[HSE06] Na2Ba2UO2S4 (P-1): calculated smallest direct gap = 2.657 eV
[HSE06] VNbTaO6 (P42nm, no. 102), ↑↓↑↓ spin stacking of (001) planes: calculated smallest direct gap = 1.071 eV, largest spin moment on one atom = 2.479 μB
[PBE0] CSi5 (R32, no. 155): calculated smallest direct gap = 2.235 eV
[HSE06] Al2GeS (I-42d, no. 122), external pressure of 4 GPa: calculated smallest direct gap = 2.108 eV
[GW (G0W0@r²SCAN)] Sb2SSe2 (R3m, no. 160): calculated smallest direct gap = 0.674 eV [measured: Sb2SSe2 (alloy, Pnma): band gap = 1.25 eV (nanostructure, optical absorption)]
[TASK] PbHfSe3 (Amm2, no. 38): calculated smallest direct gap = 1.842 eV
[GLLB-SC] ordered Mg0.4Zn0.6S (Imm2, no. 44), [010] axis strained uniaxially by +1%: calculated smallest direct gap = 4.266 eV
[PBE0] Zn3SeTe2 (C222, no. 21): calculated smallest direct gap = 1.844 eV
[RS-DDH] BiAlO3 (P21/m, no. 11): calculated smallest direct gap = 4.510 eV
[vdW-DF-C09] PbHg2ZnTe4 (I-4, no. 82): calculated smallest direct gap = 1.344 eV
[MS2] SrTlO6Br (P312), on the lattice of SrTlO6I: calculated smallest direct gap = 1.251 eV
[r²SCAN] Zr3Pt4Sb2As2 (I-42m): calculated smallest direct gap = 1.129 eV